{"compound": "Pt3Tl2S4", "space_group": "#12", "method": "r²SCAN+rVV10", "mass density [g/cc]": 9.33, "cohesive energy (E_coh) [eV per atom]": 4.35}
{"compound": "Mn2LiNaO5", "space_group": "#2", "method": "r²SCAN+U", "calculated minimum direct energy gap [eV]": 2.46}
{"compound": "Ca3CdCr8O16", "space_group": "Pm", "method": "r²SCAN+U", "calculated electronic band gap [eV]": 2.46}
{"compound": "Gd2Fe6Be11", "space_group": "R-3m", "method": "r²SCAN", "V/N [Å^3/atom]": 11.3}
{"compound": "Ga3Sc3Fe2S12", "space_group": "#173", "method": "r²SCAN", "mass density [g/cc]": 3.23, "energy above the convex hull of competing phases [meV/atom]": 69, "cohesive energy (E_coh) [eV per atom]": 4.46}
{"compound": "ferrous pseudobrookite (Ti2FeO5)", "method": "PBE", "mass density [g/cc]": 4.11, "energy above the convex hull of competing phases [meV/atom]": 48, "cohesive energy (E_coh) [eV per atom]": 6.40}
{"compound": "SrBaB2O5", "space_group": "#2", "method": "r²SCAN", "formation energy per atom [eV per atom]": -3.00}
{"compound": "LiF·H2O", "space_group": "#3", "method": "r²SCAN+rVV10", "formation energy per atom [eV per atom]": -1.86}
{"compound": "Au2YNa", "space_group": "#63", "method": "PBE", "mass density [g/cc]": 9.11, "cohesive energy (E_coh) [eV per atom]": 3.44, "DOS at the Fermi level [per eV per atom]": 0.48}
{"compound": "fcc Ir", "space_group": "#225", "lab value": "density 22.56 g/cm³ (at STP), cohesive energy 6.93 eV per atom (fcc, 0 K)", "method": "r²SCAN", "mass density [g/cc]": 22.47, "energy above the convex hull of competing phases [meV/atom]": 0, "cohesive energy (E_coh) [eV per atom]": 7.12, "DOS at the Fermi level [per eV per atom]": 0.87}
{"compound": "CaF2", "space_group": "#129", "lab value": "CaF2 (Fm-3m): smallest direct gap 12.1 eV (far-UV reflectance)", "method": "PBE", "calculated minimum direct energy gap [eV]": 6.87}
{"compound": "rhombohedral GdCr3B4O12", "method": "r²SCAN", "net spin moment [μB/atom]": 0.80}
{"compound": "double perovskite ZrMgLa2O6", "method": "PBE", "calculated minimum direct energy gap [eV]": 4.24}
{"compound": "TaAlBa2O6", "space_group": "#225", "method": "derived from G0W0 with the Bethe-Salpeter equation (from r²SCAN)", "calculated optical bandgap mismatch relative to a target of 5.2 eV [eV]": 0.35}
{"compound": "VMo3H4", "space_group": "P63/mmc", "system": "no spin", "method": "r²SCAN", "V/N [Å^3/atom]": 8.5}
{"compound": "WO3", "space_group": "#129", "method": "r²SCAN+rVV10", "shear modulus G [GPa]": 100, "Young's modulus of elasticity [GPa]": 253}
{"compound": "BiIrSm", "space_group": "#189", "method": "r²SCAN", "mass density [g/cc]": 13.22, "energy above the convex hull of competing phases [meV/atom]": 116, "DOS at the Fermi level [per eV per atom]": 0.56}
{"compound": "SmCuTh2N4", "space_group": "P-3m1", "method": "r²SCAN", "mass density [g/cc]": 8.78, "energy above the convex hull of competing phases [meV/atom]": 79}
{"compound": "CrInCs2Cl6", "space_group": "#225", "method": "r²SCAN+U+rVV10", "mass density [g/cc]": 3.68, "energy above the convex hull of competing phases [meV/atom]": 28}
{"compound": "LuSiO2N", "space_group": "#4", "method": "r²SCAN", "formation energy per atom [eV per atom]": -2.71}
{"compound": "AlAgCl4", "space_group": "#82", "method": "DD-r²SCANH with spin-orbit coupling", "Eg^dir − Eg (DD-r2SCANH) [eV]": 0.15}
{"compound": "cubic In2ZnS4", "space_group": "#227", "method": "r²SCANh", "net spin moment [μB/atom]": 0.00}
{"compound": "RaTe2", "space_group": "I4/mcm", "method": "HSE06", "calculated electronic band gap [eV]": 1.24}
{"compound": "Li3PO2F4", "space_group": "#113", "method": "HSE06", "formation energy per atom [eV per atom]": -2.78}